Relaxed structures from a DFT study of AlP (F-43m) with Ge on 1.56% of the Al sites (3.8×10²⁰ cm⁻³); periodic array of neutral dopants, at the undoped r2SCAN lattice

They can include metastable forms, forms that only their symmetry keeps from distorting, and reference structures, such as a clean host or a free molecule. Many lattices were held, and may come from another functional.

A doped cell (63 Al, 1 Ge and 64 P atoms), relaxed in r2SCAN on the undoped crystal's lattice:
128
Lattice="0 10.9567 10.9567 10.9567 0 10.9567 10.9567 10.9567 0" pbc="T T T"
Ge 0 0 0
P 1.378 1.378 1.378
P 4.106 4.106 1.371
P 6.85 6.85 1.371
P 9.579 9.579 1.378
P 4.106 1.371 4.106
P 1.371 4.106 4.106
P 6.848 4.109 4.109
P 4.109 6.848 4.109
P 9.586 6.85 4.106
P 6.85 9.586 4.106
P 12.327 9.587 4.113
P 9.587 12.327 4.113
Al 5.478 5.478 5.478
Al 8.219 8.219 5.48
Al 10.957 10.957 5.484
Al 13.695 13.695 5.48
P 4.109 4.109 6.848
P 6.848 6.848 6.848
P 12.326 6.848 6.848
P 9.587 9.587 6.849
P 15.065 9.588 6.848
P 6.848 12.326 6.848
P 12.326 12.326 6.849
P 9.588 15.065 6.848
P 6.85 1.371 6.85
P 9.586 4.106 6.85
P 1.371 6.85 6.85
P 4.106 9.586 6.85
Al 8.219 5.48 8.219
Al 5.48 8.219 8.219
Al 10.958 8.218 8.218
Al 8.218 10.958 8.218
Al 13.695 10.956 8.218
Al 10.956 13.695 8.218
Al 16.433 13.695 8.219
Al 13.695 16.433 8.219
P 9.579 1.378 9.579
P 6.85 4.106 9.586
P 12.327 4.113 9.587
P 9.587 6.849 9.587
P 15.065 6.848 9.588
P 4.106 6.85 9.586
P 1.378 9.579 9.579
P 6.849 9.587 9.587
P 12.326 9.587 9.587
P 17.8 9.587 9.587
P 4.113 12.327 9.587
P 9.587 12.326 9.587
P 15.065 12.326 9.587
P 6.848 15.065 9.588
P 12.326 15.065 9.587
P 9.587 17.8 9.587
Al 10.957 5.484 10.957
Al 8.218 8.218 10.958
Al 13.695 8.218 10.956
Al 5.484 10.957 10.957
Al 10.957 10.957 10.957
Al 16.429 10.957 10.957
Al 8.218 13.695 10.956
Al 13.695 13.695 10.958
Al 19.165 13.705 10.975
Al 10.957 16.429 10.957
Al 16.435 16.435 10.959
Al 13.705 19.165 10.975
P 9.587 4.113 12.327
P 6.848 6.848 12.326
P 12.326 6.849 12.326
P 4.113 9.587 12.327
P 9.587 9.587 12.326
P 15.065 9.587 12.326
P 6.849 12.326 12.326
P 12.326 12.326 12.326
P 17.8 12.327 12.327
P 9.587 15.065 12.326
P 15.065 15.065 12.326
P 12.327 17.8 12.327
Al 13.695 5.48 13.695
Al 10.956 8.218 13.695
Al 16.433 8.219 13.695
Al 8.218 10.956 13.695
Al 13.695 10.958 13.695
Al 19.165 10.975 13.705
Al 5.48 13.695 13.695
Al 10.958 13.695 13.695
Al 16.432 13.699 13.699
Al 21.896 13.705 13.705
Al 8.219 16.433 13.695
Al 13.699 16.432 13.699
Al 19.171 16.438 13.699
Al 10.975 19.165 13.705
Al 16.438 19.171 13.699
Al 13.705 21.896 13.705
P 9.588 6.848 15.065
P 6.848 9.588 15.065
P 12.326 9.587 15.065
P 9.587 12.326 15.065
P 15.065 12.326 15.065
P 12.326 15.065 15.065
P 17.804 15.066 15.066
P 15.066 17.804 15.066
Al 13.695 8.219 16.433
Al 10.957 10.957 16.429
Al 16.435 10.959 16.435
Al 8.219 13.695 16.433
Al 13.699 13.699 16.432
Al 19.171 13.699 16.438
Al 10.959 16.435 16.435
Al 16.435 16.435 16.435
Al 21.911 16.435 16.435
Al 13.699 19.171 16.438
Al 19.171 19.171 16.432
Al 16.435 21.911 16.435
P 9.587 9.587 17.8
P 12.327 12.327 17.8
P 15.066 15.066 17.804
P 17.804 17.804 17.804
Al 13.705 10.975 19.165
Al 10.975 13.705 19.165
Al 16.438 13.699 19.171
Al 13.699 16.438 19.171
Al 19.171 16.432 19.171
Al 16.432 19.171 19.171
Al 21.896 19.165 19.165
Al 19.165 21.896 19.165
Al 13.705 13.705 21.896
Al 16.435 16.435 21.911
Al 19.165 19.165 21.896
